Simulation summary

Task: estimate the rigid-ion Morse (force field) result for zinc zirconate (R-3).
Answer: single-crystal elastic constant C44 34.63 GPa, polycrystalline Poisson's ratio ν (Hill average) 0.354, longitudinal wave velocity of the polycrystalline aggregate 6.050 km/s, transverse elastic wave velocity in the polycrystal 2.878 km/s and ΘD (elastic) 424.3 K

Task: estimate the r2SCAN result for KCoSe2 (R-3m).
Answer: V/N 21.2 Å³/atom

Q: What does r2SCAN give for indium sulfide (Imm2) (+2% uniaxial strain along [100])?
A: The longest center-to-vertex distance in the S coordination polyhedron is 2.526 Å and the average Poisson strain is -0.554 %.

Task: estimate the SevenNet-0 (machine-learned potential) result for TaHfVN3 (P-6) (remark: without LO-TO splitting).
Answer: maximum zone-center phonon frequency (no LO-TO splitting) 575 1/cm

Task: estimate the r2SCAN result for KAu (Cmcm).
Answer: density 6.069 g/cm³, mean NN distance 3.136 Å, unit-cell edge length a 4.557 Å, b 11.92 Å, c lattice constant 4.757 Å and mean distance d_avg of the 7 nearest atoms from the K site 3.407 Å

Task: estimate the EAM (force field) result for Ni2Co3Pd (P-6m2) (-1.5% biaxial strain in the (11-20) plane) (remark: without LO-TO splitting).
Answer: maximum zone-center phonon frequency (no LO-TO splitting) 320 1/cm

Task: estimate the HSE06 result for Sr2CaSnTe2Se2 (P2/m) (+1.2% shear strain between [001] and [010]).
Answer: calculated direct gap Eg,dir 2.325 eV

Q: What does SevenNet-0 (machine-learned potential) give for CoPtNi2 (P4/mmm)?
A: The lowest Γ-point phonon frequency excluding acoustic modes (imaginary reported as negative) is 109.2 1/cm.

Q: What does PBEsol give for Al4P3As (Amm2) (remark: without LO-TO splitting)?
A: The maximum zone-center phonon frequency (no LO-TO splitting) is 426 1/cm.

Q: What does HSE06 give for Sr2FeO2F2 (I4/mmm) (-3.6% uniaxial strain along [110], other dimensions held) (remark: without LO-TO splitting)?
A: The maximum zone-center phonon frequency (no LO-TO splitting) is 557 1/cm.

Task: estimate the r²SCAN+rVV10 result for MgScRh (I4mm).
Answer: ΔHf -0.61 eV/atom

Q: What does r2SCAN give for Sn2Ge3S2Se3 (R3m) (-2.25% uniaxial strain along [0001])?
A: The calculated E_gap is 0.20 eV.

Task: estimate the r2SCAN result for TiPtSi (F-43m) (at 3 GPa).
Answer: V/N 16.6 Å³/atom

Task: estimate the r2SCAN result for In4Ga3AlP8 (P-4m2).
Answer: conduction-band effective mass 0.13 m_e

Q: What does PBEsol give for SrPtSb2 (Cmmm)?
A: The ΘD (elastic) is 188.6 K.

Task: estimate the HSE06 result for half-Heusler TiPdGe (+0.75% biaxial strain in the (110) plane).
Answer: V/N 17.3 Å³/atom
In experiments on unstrained TiPdGe (P-62m), the volume is 15.52 Å³/atom (293 K, diffraction).

Q: What does r2SCAN give for Cd2Zn5O7 (R3m) (remark: without LO-TO splitting)?
A: The maximum zone-center phonon frequency (no LO-TO splitting) is 590 1/cm.

Q: What does PBEsol+DMFT give for LiLaCoAl2 (P4/mmm)?
A: The largest long-lived d-shell local moment in the paramagnetic state is 0.176 μ_B, the maximum short-time (τ = 0) d-shell moment is 1.317 μ_B and the quasiparticle mass enhancement is 1.200.

Task: estimate the HSE06 result for TiFeIrIn (F-43m).
Answer: V/N 14.7 Å³/atom

Task: estimate the r2SCAN result for Ge7Si (Cm) (+2.25% shear strain between [100] and [010]).
Answer: ΔE vs. the undeformed cell 1.702 meV/atom and τ_shear 1.080 GPa

Task: estimate the PBEsol result for chalcopyrite MgSnP2.
Answer: incompressibility 61 GPa

Q: What does PBEsol give for Y2GaSi2 (C2/m)?
A: The calculated E_gap is 0.00 eV.

Q: What does HSE06+D3(BJ) give for SnInPSe (P3m1)?
A: The calculated E_gap is 0.72 eV.

Q: What does PET-OMat-S (machine-learned potential) give for TaZnBi (I4/mmm)?
A: The single-crystal elastic constant C44 is 38.11 GPa, the polycrystalline Poisson's ratio ν (Hill average) is 0.303, the longitudinal wave velocity of the polycrystalline aggregate is 3.197 km/s, the transverse elastic wave velocity in the polycrystal is 1.699 km/s and the ΘD (elastic) is 204.1 K.

Q: What does r2SCAN give for SrLaAg2As2 (P-3m1)?
A: The density is 6.687 g/cm³, the mean NN distance is 2.829 Å, the unit-cell edge length a is 4.488 Å, the c lattice constant is 8.429 Å and the mean distance d_avg of the 3 nearest atoms from the Ag site is 2.595 Å.

Q: What does r²SCAN+rVV10 give for TaNbO2Br4I2 (Cm)?
A: The calculated direct gap Eg,dir is 1.223 eV.

Task: estimate the HSE06 result for Ag2La2ON3 (Pm) (remark: without LO-TO splitting).
Answer: maximum zone-center phonon frequency (no LO-TO splitting) 547 1/cm

Q: What does HSE12s give for YFe2P2 (I4/mmm) (remark: without LO-TO splitting)?
A: The maximum zone-center phonon frequency (no LO-TO splitting) is 426 1/cm.

Task: estimate the r2SCAN result for Cd2Hg2SSe2Te (C2) (remark: doubtful: the gap is so narrow that the bands may be inverted).
Answer: directional harmonic mean hole mass ⟨1/mh*⟩⁻¹ 0.086 m_e

Task: estimate the MS2 result for Ru2CoAl3 (P4/mmm) (remark: doubtful: it includes the strain energy of another functional's geometry).
Answer: ΔHf -0.64 eV/atom

Q: What does r²SCAN+D3(BJ) give for Zn5Cu4 (I4/mmm)?
A: The density of states within about 0.2 eV of the Fermi energy is 0.200 states/eV per atom.

Q: What does MS2 give for VRh (Pm-3m)?
A: The density of states within about 0.2 eV of the Fermi energy is 0.965 states/eV per atom, the ⟨vF⟩ is 4.245 10⁵ m/s, the spin polarization P close to the Fermi level is 59.73 % and the maximum atom-resolved spin moment is 1.380 μ_B.